Calculated properties

Crystal, Space group, Functional, Formation energy [eV per atom], lab value
TiMn2, P63/mmc, PBE, -0.3, "formation enthalpy -86.75 kJ/mol (298 K, drop calorimetry)"
LuNbO₄ (lutetium orthoniobate), No. 13, AM05, -3.3, -